First-principles data

Task: estimate the CAM-B3LYP result for Ba2AgAuO4 (C2/m, No. 12).
Answer: V/N 18 Å3/atom

Task: estimate the r2SCAN result for Ca2IrRhN2 (Pmmm, No. 47).
Answer: V/N 16 Å3/atom

Q: What does PBEsol give for Cd4MgS4Se (R3m)?
A: The V/N is 25 Å3/atom.

Q: What does MACE-MPA-0 (machine-learned potential) give for ordered Ta0.5Nb0.5W0.5Mo0.5 (I4/mmm, No. 139)?
A: The V/N is 17 Å3/atom.

Task: estimate the PBEsol result for ordered PbCdS1.5Te0.5 (Pm, No. 6) (+4.5% uniaxial deformation along [010]).
Answer: V/N 30 Å3/atom

Q: What does PBEsol+D3(BJ) give for antifluorite Li2Te ((001) plane strained biaxially by -0.5%)?
A: The V/N is 21 Å3/atom.
When unstrained Li2Te (Fm-3m) is measured, the volume is 22.93 Å³/atom (diffraction).

Task: estimate the r2SCAN result for ZrTaO4F (P2221).
Answer: V/N 13 Å3/atom

Task: estimate the vdW-DF3-opt1 result for RuPd2NiGe2 (P-4m2, No. 115).
Answer: V/N 14 Å3/atom

Task: estimate the HSE06 result for D019 Fe3Ga (P63/mmc, No. 194) (-0.8% uniaxial deformation along [0001]) (remark: doubtful).
Answer: V/N 13 Å3/atom
In experiments on unstrained Fe3Ga (Pm-3m), the volume is 12.45 Å³/atom (diffraction).

Task: estimate the optPBE-vdW result for ordered Hg0.75Mg0.25Se0.5Te0.5 (R3m, No. 160).
Answer: V/N 33 Å3/atom

Task: estimate the SevenNet-0+D3(BJ) (machine-learned potential) result for LiH3O2 (C2/m, No. 12).
Answer: V/N 7 Å3/atom
In the lab, it shows a volume of 7.59 Å³/atom (diffraction).

Q: What does rVV10 give for ordered Ba0.5Sr0.5S0.5Te0.5 (R3m, No. 160)?
A: The V/N is 35 Å3/atom.

Q: What does BEEF-vdW give for ordered Sr0.5Ca0.5Mg2AlSn (Amm2, No. 38)?
A: The V/N is 26 Å3/atom.

Q: What does r2SCAN give for Bi3O4Br (P4/mmm, No. 123)?
A: The V/N is 18 Å3/atom.
Experiment gives Bi3O4Br (Pnna) a volume of 19.23 Å³/atom (diffraction).

Q: What does r²SCAN+rVV10 give for SrRhNi (Imma)?
A: The V/N is 17 Å3/atom.

Q: What does PBEsol give for ordered Cs1.5K0.5AgSb (Pm, No. 6)?
A: The V/N is 39 Å3/atom.

Q: What does rVV10 give for SiHF3 (Cmc21, No. 36)?
A: The V/N is 14 Å3/atom.

Task: estimate the HSE06 result for RuRh2Al3 (P4/mmm, No. 123).
Answer: V/N 13 Å3/atom

Task: estimate the r²SCAN+rVV10 result for LaZn3Ga (I4mm, No. 107).
Answer: V/N 19 Å3/atom

Task: estimate the BEEF-vdW result for In2Ga3N4Sb (R3m, No. 160).
Answer: V/N 17 Å3/atom

Task: estimate the rev-vdW-DF2 result for Lu3GaN (Pm-3m, No. 221).
Answer: V/N 19 Å3/atom

Task: estimate the r2SCAN result for ScBr2I (P63/mmc, No. 194).
Answer: V/N 33 Å3/atom

Task: estimate the MS-PBEl result for HfSiC2 (P63mc).
Answer: V/N 13 Å3/atom

Task: estimate the r²SCAN+D3(BJ)-ATM result for Li3Ag2AuF6 (C2/m).
Answer: V/N 12 Å3/atom

Q: What does revPBE0 give for Hg2MgSe2Te (I-4m2, No. 119)?
A: The V/N is 31 Å3/atom.

Task: estimate the PET-OMAD-S (machine-learned potential) result for Ti5Al2 (C2/m, No. 12).
Answer: V/N 16 Å3/atom

Task: estimate the PBEsol result for Pb3SnS2Se2 (Cmmm, No. 65) (P = 2 GPa).
Answer: V/N 26 Å3/atom

Task: estimate the r2SCAN result for ordered Cd0.25Zn0.75Se0.75Te0.25 (P3m1, No. 156).
Answer: V/N 26 Å3/atom

Task: estimate the PBEsol result for Pt2AlGaGe2 (P-4m2).
Answer: V/N 17 Å3/atom

Q: What does HISS give for MgYAlPb2 (P3m1, No. 156)?
A: The V/N is 27 Å3/atom.

Task: estimate the rVV10 result for Zr3S4Te2 (P3m1, No. 156) ((0001) plane strained biaxially by -3%).
Answer: V/N 25 Å3/atom

Task: estimate the PET-OMAD-S (machine-learned potential) result for ordered In0.4Ga0.6As0.8Sb0.2 (R3m, No. 160) ((0001) plane strained biaxially by -2%).
Answer: V/N 25 Å3/atom